Computed values

Q: What does r2SCAN give for ZnP<sub>2</sub>I (P2<sub>1</sub>/c)?
A: The modulus of rigidity (G) is 13 GPa and the E-modulus is 32 GPa.

Task: estimate the r2SCAN result for KAu<sub>3</sub>Te<sub>4</sub> (Pm-3n).
Answer: modulus of rigidity (G) 8 GPa and E-modulus 24 GPa

Task: estimate the r²SCAN+U+rVV10 result for Mn<sub>13</sub>Ge<sub>2</sub>I<sub>24</sub> (P-3).
Answer: modulus of rigidity (G) 10 GPa and E-modulus 26 GPa

Task: estimate the r2SCAN result for Co5Pt4 (I4/mmm).
Answer: modulus of rigidity (G) 89 GPa and E-modulus 236 GPa

Task: estimate the r²SCAN+rVV10 result for La<sub>3</sub>SbHO<sub>2</sub>Cl (P4/nmm).
Answer: modulus of rigidity (G) 30 GPa and E-modulus 79 GPa

Task: estimate the r²SCAN+rVV10 result for SrY<sub>2</sub>Te<sub>4</sub> (I-42d).
Answer: modulus of rigidity (G) 22 GPa and E-modulus 52 GPa

Task: estimate the r²SCAN+D4 result for TaSe<sub>3</sub> (P2<sub>1</sub>/m).
Answer: modulus of rigidity (G) 26 GPa and E-modulus 64 GPa

Task: estimate the r2SCAN result for AlSi4C4N (Pmc21).
Answer: modulus of rigidity (G) 184 GPa and E-modulus 433 GPa

Task: estimate the r2SCAN result for KNaSbOF5 (P4212).
Answer: modulus of rigidity (G) 11 GPa and E-modulus 30 GPa

Task: estimate the r²SCAN+U result for BaMnO2 (P3121).
Answer: modulus of rigidity (G) 32 GPa and E-modulus 85 GPa

Q: What does r2SCAN give for Ti<sub>3</sub>SiC (Cmcm)?
A: The modulus of rigidity (G) is 114 GPa and the E-modulus is 281 GPa.

Task: estimate the r2SCAN result for Li<sub>2</sub>TeO<sub>4</sub> (R-3c).
Answer: modulus of rigidity (G) 42 GPa and E-modulus 108 GPa

Q: What does r2SCAN give for Rb<sub>4</sub>V<sub>2</sub>O<sub>7</sub> (C2/m)?
A: The modulus of rigidity (G) is 17 GPa and the E-modulus is 43 GPa.

Q: What does r²SCAN+rVV10 give for WS<sub>4</sub> (C2/c)?
A: The modulus of rigidity (G) is 10 GPa and the E-modulus is 25 GPa.

Task: estimate the r2SCAN result for Sm<sub>3</sub>RhTe<sub>2</sub> (C2/m).
Answer: modulus of rigidity (G) 28 GPa and E-modulus 74 GPa

Q: What does r2SCAN give for Ti<sub>4</sub>MoSi<sub>4</sub> (P4<sub>1</sub>2<sub>1</sub>2)?
A: The modulus of rigidity (G) is 111 GPa and the E-modulus is 274 GPa.

Q: What does r2SCAN give for Zr<sub>2</sub>W<sub>3</sub>Re (Pmma)?
A: The modulus of rigidity (G) is 94 GPa and the E-modulus is 248 GPa.

Task: estimate the r2SCAN result for L12 TiNi<sub>3</sub>.
Answer: modulus of rigidity (G) 107 GPa and E-modulus 276 GPa

Q: What does r²SCAN+rVV10 give for SnSeS (F-43m)?
A: The modulus of rigidity (G) is 28 GPa and the E-modulus is 69 GPa.

Q: What does r2SCAN give for CuMg(SO<sub>4</sub>)F (P-1)?
A: The modulus of rigidity (G) is 32 GPa and the E-modulus is 82 GPa.

Q: What does r2SCAN give for ScV<sub>5</sub>C<sub>5</sub> (P2/m)?
A: The modulus of rigidity (G) is 168 GPa and the E-modulus is 402 GPa.

Q: What does r2SCAN give for GeSi9 (I-4)?
A: The modulus of rigidity (G) is 68 GPa and the E-modulus is 164 GPa.

Task: estimate the r²SCAN+U result for Co<sub>2</sub>Ge<sub>3</sub>SbO<sub>12</sub> (Cmm2).
Answer: modulus of rigidity (G) 129 GPa and E-modulus 327 GPa

Task: estimate the r²SCAN+rVV10 result for HgAl<sub>2</sub>F<sub>6</sub> (Fd-3m).
Answer: modulus of rigidity (G) 63 GPa and E-modulus 155 GPa

Task: estimate the r²SCAN+rVV10 result for Sr<sub>2</sub>Pt<sub>2</sub>In (C2/c).
Answer: modulus of rigidity (G) 31 GPa and E-modulus 82 GPa

Task: estimate the r2SCAN result for ordered CaSn<sub>0.5</sub>Ge<sub>0.5</sub>S<sub>2</sub> (P3<sub>1</sub>).
Answer: modulus of rigidity (G) 26 GPa and E-modulus 66 GPa

Q: What does r²SCAN+D4 give for ScSb<sub>4</sub>Te<sub>2</sub> (R-3m)?
A: The modulus of rigidity (G) is 18 GPa and the E-modulus is 47 GPa.

Q: What does PBEsol give for PdAl3 (Cmcm)?
A: The modulus of rigidity (G) is 34 GPa and the E-modulus is 92 GPa.

Experimentally, CuInSe2 (I-42d) has a shear modulus of 21.81 GPa (polycrystal, 295 K, from pulse-echo speeds of sound). Experimentally, CuInSe2 (chalcopyrite, I-42d) has a Young's modulus of 68.8 GPa (ultrasound).
Task: estimate the r²SCAN+rVV10 result for CuInSe<sub>2</sub> (Pmc2<sub>1</sub>).
Answer: modulus of rigidity (G) 22 GPa and E-modulus 60 GPa

Task: estimate the r²SCAN+rVV10 result for Ba<sub>2</sub>PtZnC<sub>6</sub> (P-6m2).
Answer: modulus of rigidity (G) 52 GPa and E-modulus 135 GPa

Task: estimate the r2SCAN result for BaLa2V2O7 (I4/mmm).
Answer: modulus of rigidity (G) 88 GPa and E-modulus 224 GPa

Q: What does r²SCAN+U give for Lu<sub>6</sub>CoV<sub>5</sub>O<sub>24</sub> (F222)?
A: The modulus of rigidity (G) is 57 GPa and the E-modulus is 152 GPa.